Measurements on undoped GaF3 (R-3c) find a band gap of 9.8 eV. Calculations on substitutional Co on the Ga site in alpha-gallium fluoride (1 out of 8) with GGA-PBEsol yield a calculated max. energy gap near EF of 1.650 eV and a calculated ε(lowest unoccupied) − ε(highest occupied) of 0.000 eV. Calculations on a two-dimensional crystal of GeBi2Te4 with r2SCAN meta-GGA yield a calculated max. energy gap near EF of 0.564 eV and a calculated ε(lowest unoccupied) − ε(highest occupied) of 0.564 eV. Calculations on substitutional Hf on the In site (site 2 of 3) in rhombohedral AlGaIn3Sb5 in R3m (1 out of 12) with HSE06+D3(BJ) yield a calculated max. energy gap near EF of 0.491 eV and a calculated ε(lowest unoccupied) − ε(highest occupied) of 0.000 eV. Calculations on substitutional Rb on the K site in trigonal NaK2Cl3 in P-3m1 (1 out of 8) with HSE06 hybrid DFT yield a calculated max. energy gap near EF of 6.508 eV and a calculated ε(lowest unoccupied) − ε(highest occupied) of 6.508 eV. Experimentally, undoped YTaO4 (P2/c) has a band gap of 5.1 eV (powder, absorption edge and luminescence excitation). With vdW-DF-C09, we obtain for a neutral vacant Y site in M'-yttrium tantalate (24-site supercell) a calculated max. energy gap near EF of 3.208 eV and a calculated ε(lowest unoccupied) − ε(highest occupied) of 0.066 eV. With GGA-PBEsol, we obtain for a neutral vacant Ge site (site 4 of 5) in rhombohedral GeC (germanium carbide) in R3m (30-site supercell) (remark: doubtful: the moment doesn't fit the electron count, so bands are partly filled on this k-mesh) a calculated max. energy gap near EF of 1.327 eV and a calculated ε(lowest unoccupied) − ε(highest occupied) of 0.000 eV. Calculations on hexagonal GaBaBO3H2 in P63/m with PBE0@PBE yield a calculated max. energy gap near EF of 5.690 eV and a calculated ε(lowest unoccupied) − ε(highest occupied) of 5.690 eV. In experiments on WS2 (P63/mmc), the band gap is 1.4 eV (layered van der Waals crystal, 300 K, ionic liquid-gated ambipolar transistor transfer curves). Calculations on hexagonal WS2 (tungsten disulfide) in P63/mmc with rVV10 yield a calculated max. energy gap near EF of 0.934 eV and a calculated ε(lowest unoccupied) − ε(highest occupied) of 0.934 eV. In the lab, undoped LiAlSe2 (Pna21) shows a band gap of 3.6 eV (powder, optical band gap). Calculations on a neutral vacant Se site in rhombohedral LiAlSe2 (lithium aluminum selenide) in R-3m (28-site supercell) with HSEsol yield a calculated max. energy gap near EF of 1.768 eV and a calculated ε(lowest unoccupied) − ε(highest occupied) of 1.768 eV. With GGA-PBEsol, we obtain for orthorhombic Hf2TiO6 in C222 a calculated max. energy gap near EF of 4.302 eV and a calculated ε(lowest unoccupied) − ε(highest occupied) of 4.302 eV. In the lab, SiO2 (quartz, P3121) shows a band gap of 9.0 eV (approximate). With WC, we obtain for α-cristobalite SiO2 in P41212 a calculated max. energy gap near EF of 6.080 eV and a calculated ε(lowest unoccupied) − ε(highest occupied) of 6.080 eV. With GGA-PBE, we obtain for substitutional Pb on the As site in rhombohedral Fe2Zr2AsI in R3m (1 out of 4) a calculated max. energy gap near EF of 0.403 eV and a calculated ε(lowest unoccupied) − ε(highest occupied) of 0.000 eV.